Calculated properties

Task: estimate the GGA-PBEsol result for tetragonal Pt2CuAu (I4/mmm, tetragonal) (remark: without LO-TO splitting).
Answer: highest phonon wavenumber at q = 0 (without LO–TO splitting) 194 cm-1

Q: What does PET-OMAD-S (machine-learned potential) give for monoclinic ordered Mg0.5Zn0.5Se0.75Te0.25 (Cm, monoclinic) (remark: without LO-TO splitting)?
A: The highest phonon wavenumber at q = 0 (without LO–TO splitting) is 275 cm-1.

Task: estimate the GGA-PBEsol result for trigonal LaTiBiO6 (P312, trigonal) (remark: without LO-TO splitting).
Answer: highest phonon wavenumber at q = 0 (without LO–TO splitting) 630 cm-1

Q: What does rVV10 give for monoclinic AgAuS (P2_1/m, monoclinic) (remark: without LO-TO splitting)?
A: The highest phonon wavenumber at q = 0 (without LO–TO splitting) is 292 cm-1.

Q: What does PET-MAD-S 1.6 (machine-learned potential) give for pyrite-type tin dioxide (Pa-3, cubic) (+1% axial strain along [111] at fixed cross-section) (remark: without LO-TO splitting)?
A: The highest phonon wavenumber at q = 0 (without LO–TO splitting) is 653 cm-1.
Measurements on unstrained SnO2 (P42/mnm) find a highest zone-centre phonon of 781 cm⁻¹ (Raman).

Task: estimate the PET-OMAD-S (machine-learned potential) result for orthorhombic molybdenum monocarbide (MoC) (Cmcm, orthorhombic) (at p = 4 GPa) (remark: without LO-TO splitting).
Answer: highest phonon wavenumber at q = 0 (without LO–TO splitting) 571 cm-1

Q: What does HSE06+D3(BJ) give for rhombohedral zirconium ditelluride (ZrTe2) (R-3m, rhombohedral) (ε_biax = -1% in the (0001) plane) (remark: without LO-TO splitting)?
A: The highest phonon wavenumber at q = 0 (without LO–TO splitting) is 238 cm-1.

Q: What does GAM give for tetragonal Y2Ag3 (I4/mmm, tetragonal) (remark: without LO-TO splitting)?
A: The highest phonon wavenumber at q = 0 (without LO–TO splitting) is 144 cm-1.

Task: estimate the r2SCAN meta-GGA result for Rb2CaCd2Te4 (C2/m) (on the lattice of Cs2CaCd2Te4) (remark: without LO-TO splitting).
Answer: highest phonon wavenumber at q = 0 (without LO–TO splitting) 184 cm-1

Q: What does r2SCAN meta-GGA give for orthorhombic GeSi2 (Imma, orthorhombic) (at p = 6 GPa) (remark: without LO-TO splitting)?
A: The highest phonon wavenumber at q = 0 (without LO–TO splitting) is 538 cm-1.

Task: estimate the r2SCAN meta-GGA result for tetragonal lithium zinc phosphate (LiZnPO4) (I-4, tetragonal) (+1% axial strain along [100] at fixed cross-section) (remark: without LO-TO splitting).
Answer: highest phonon wavenumber at q = 0 (without LO–TO splitting) 1023 cm-1

Q: What does HISS give for orthorhombic TiNi5 (Cmmm, orthorhombic) (remark: without LO-TO splitting)?
A: The highest phonon wavenumber at q = 0 (without LO–TO splitting) is 284 cm-1.

Q: What does GGA-PBEsol give for RuAl7 (Pmmm) (remark: without LO-TO splitting)?
A: The highest phonon wavenumber at q = 0 (without LO–TO splitting) is 422 cm-1.

Task: estimate the SevenNet-l3i5+D3(BJ) (machine-learned potential) result for BiRhI6 (C2) (-1.5% uniaxial strain along [100]) (remark: without LO-TO splitting).
Answer: highest phonon wavenumber at q = 0 (without LO–TO splitting) 164 cm-1

Q: What does PET-OMAD-S (machine-learned potential) give for tetragonal MgTiGa2 (P4/mmm, tetragonal) (uniaxial strain ε = -0.8% along [001]) (remark: without LO-TO splitting)?
A: The highest phonon wavenumber at q = 0 (without LO–TO splitting) is 313 cm-1.

Q: What does SevenNet-0 (machine-learned potential) give for rhombohedral ScTaC2 (R3m, rhombohedral) (remark: without LO-TO splitting)?
A: The highest phonon wavenumber at q = 0 (without LO–TO splitting) is 595 cm-1.

Q: What does GGA-PBEsol give for rhombohedral ordered CdS0.5Se0.25Te0.25 (R3m, rhombohedral) (remark: without LO-TO splitting)?
A: The highest phonon wavenumber at q = 0 (without LO–TO splitting) is 285 cm-1.

Q: What does GGA-PBEsol give for trigonal YHgO6I (P312, trigonal) (remark: without LO-TO splitting)?
A: The highest phonon wavenumber at q = 0 (without LO–TO splitting) is 695 cm-1.

Q: What does SevenNet-0 (machine-learned potential) give for cubic YNi4In (F-43m, cubic) (remark: without LO-TO splitting)?
A: The highest phonon wavenumber at q = 0 (without LO–TO splitting) is 269 cm-1.

Task: estimate the GGA-PBEsol result for trigonal Mg2Zn4SeTe5 (P3m1, trigonal) (remark: without LO-TO splitting).
Answer: highest phonon wavenumber at q = 0 (without LO–TO splitting) 296 cm-1

Task: estimate the GFN1-xTB (tight binding) result for trigonal Ti6O (P-31m, trigonal) (ε_biax = +2% in the (11-20) plane) (remark: without LO-TO splitting).
Answer: highest phonon wavenumber at q = 0 (without LO–TO splitting) 305 cm-1

Q: What does GGA-PBEsol give for orthorhombic TiRh2 (Cmmm, orthorhombic) ((001) in-plane biaxial strain of +1%, no out-of-plane cell relaxation) (remark: without LO-TO splitting)?
A: The highest phonon wavenumber at q = 0 (without LO–TO splitting) is 269 cm-1.

Q: What does SevenNet-0 (machine-learned potential) give for Ba2AlSi (Amm2) (remark: without LO-TO splitting)?
A: The highest phonon wavenumber at q = 0 (without LO–TO splitting) is 254 cm-1.

Q: What does PET-OMat-S (machine-learned potential) give for tetragonal NbW2Ir3 (P4/mmm, tetragonal) (remark: without LO-TO splitting)?
A: The highest phonon wavenumber at q = 0 (without LO–TO splitting) is 216 cm-1.